First-principles data

Calculations on Zn3Cr4(PO4)6 [P-1] with r2SCAN+U yield an E$_{form}$ of -2.39 eV/atom.

Calculations on tetragonal Zn$_{3}$Rh$_{4}$W [P4/mmm] with r2SCAN yield an E$_{form}$ of -0.41 eV/atom.

Calculations on tetragonal Ga$_{16}$Ni$_{3}$Sc$_{4}$ [P4/mmm] with r2SCAN yield an E$_{form}$ of -0.49 eV/atom.

With r2SCAN+rVV10, we obtain for monoclinic GaNa$_{2}$RbI$_{4}$ [P2/m] an E$_{form}$ of -1.20 eV/atom.

With r2SCAN+rVV10, we obtain for hexagonal AuLaSb [P6$_{3}$/mmc] an E$_{form}$ of -1.11 eV/atom.

Calculations on orthorhombic Al$_{9}$Pd$_{4}$La$_{11}$ [Cmmm] with r2SCAN yield an E$_{form}$ of -0.58 eV/atom.

With r2SCAN, we obtain for orthorhombic Al$_{9}$Rh$_{4}$Sc$_{11}$ [Cmmm] an E$_{form}$ of -0.71 eV/atom.

With r2SCAN, we obtain for La3Ni8In [R3m] an E$_{form}$ of -0.26 eV/atom.

Calculations on tetragonal In$_{6}$NiLa [P4/mmm] with r2SCAN yield an E$_{form}$ of -0.33 eV/atom.

With r2SCAN, we obtain for Ba2Sn6Bi [P-3m1] an E$_{form}$ of -0.40 eV/atom.

Calculations on KLiNpSe3 [P21/m] with r2SCAN+rVV10 yield an E$_{form}$ of -1.57 eV/atom.

Calculations on CaIn4Bi2 [P21/c] with r2SCAN+rVV10 yield an E$_{form}$ of -0.18 eV/atom.

Calculations on trigonal InGeAsS [P3m1] with r2SCAN+rVV10 yield an E$_{form}$ of -0.34 eV/atom.

With r2SCAN, we obtain for orthorhombic Sn$_{2}$CoY$_{6}$ [Imm2] an E$_{form}$ of -0.49 eV/atom.

With r2SCAN, we obtain for orthorhombic V$_{3}$Nb$_{2}$B$_{6}$ [Cmmm] an E$_{form}$ of -0.81 eV/atom.

With r2SCAN+U, we obtain for LiCrF4 [P21/c] an E$_{form}$ of -3.10 eV/atom.

With r2SCAN, we obtain for monoclinic V$_{2}$ULi$_{3}$S$_{6}$ [C2/m] an E$_{form}$ of -1.56 eV/atom.

Calculations on cubic AuPdMgSc [F-43m] with r2SCAN yield an E$_{form}$ of -0.80 eV/atom.

With r2SCAN, we obtain for monoclinic BiTeO$_{3}$F [P2$_{1}$/m] an E$_{form}$ of -1.48 eV/atom.

With r2SCAN+rVV10, we obtain for Y2In3SnTe6 [C2/m] an E$_{form}$ of -0.85 eV/atom.

With r2SCAN, we obtain for Ti2Co5AlB2 [P4/mbm] an E$_{form}$ of -0.54 eV/atom.

With r2SCAN, we obtain for ScS [P63/mmc] an E$_{form}$ of -2.02 eV/atom. In the lab, ScS (Fm-3m) shows a formation enthalpy of -413 kJ/mol (powder, 298 K, mass-loss Knudsen effusion).

Calculations on orthorhombic Sn$_{3}$Au$_{2}$Sr$_{3}$ [Cmcm] with r2SCAN yield an E$_{form}$ of -0.78 eV/atom.

Calculations on rhombohedral CrCu$_{3}$O$_{6}$ [R3] with r2SCAN+U yield an E$_{form}$ of -0.92 eV/atom.

With r2SCAN+rVV10, we obtain for monoclinic Cr$_{2}$K$_{5}$S$_{6}$ [Cc] an E$_{form}$ of -1.19 eV/atom.

Calculations on triclinic C$_{24}$H$_{42}$As$_{2}$Cl$_{2}$Pd [P-1] with r2SCAN+rVV10 yield an E$_{form}$ of -0.11 eV/atom.

With r2SCAN, we obtain for orthorhombic WCa$_{2}$O$_{5}$ [Pnma] an E$_{form}$ of -2.93 eV/atom.

Calculations on Sr3Ag4In4 [Immm] with r2SCAN yield an E$_{form}$ of -0.39 eV/atom.

With r2SCAN, we obtain for triclinic InPbF$_{4}$ [P-1] an E$_{form}$ of -2.49 eV/atom.

With r2SCAN, we obtain for Ca3Cu [Pnma] an E$_{form}$ of -0.04 eV/atom.

Calculations on tetragonal K$_{2}$MnCl$_{4}$·2H$_{2}$O [I-42m] with r2SCAN+U yield an E$_{form}$ of -1.57 eV/atom.

Calculations on triclinic TiCsSeS$_{2}$ [P-1] with r2SCAN+rVV10 yield an E$_{form}$ of -1.44 eV/atom.